{"formula": "Cu2NiSn intermetallic", "sg": "Pmmn, orthorhombic", "case": "+1.5% (001) biaxial strain", "xc": "DFT-PBEsol", "calculated energy gap [eV]": 0.00}
{"formula": "BaSrTi2O6 (BST 50/50)", "sg": "I4mm, tetragonal", "case": "uniaxial strain ε = +4.5% along [100]", "xc": "rigid-ion Morse (force field)", "remark": "doubtful", "ΔE vs. the undeformed cell [meV/atom]": 17.32, "uniaxial normal stress (compression negative) [GPa]": 9.594}
{"formula": "hexagonal boron nitride", "case": "uniaxial strain ε = -2.4% along [11-20]", "xc": "rev-vdW-DF2", "volume per atom [Å³/atom]": 8.8, "lab value": "unstrained BN (P63/mmc): volume 9.04 Å³/atom (diffraction)"}
{"formula": "tin zinc sulfide SnZnS2", "sg": "R3m, rhombohedral", "case": "+2.4% (0001) biaxial strain, out-of-plane dimension fixed", "xc": "rev-vdW-DF2", "ΔE vs. the undeformed cell [meV/atom]": 8.816}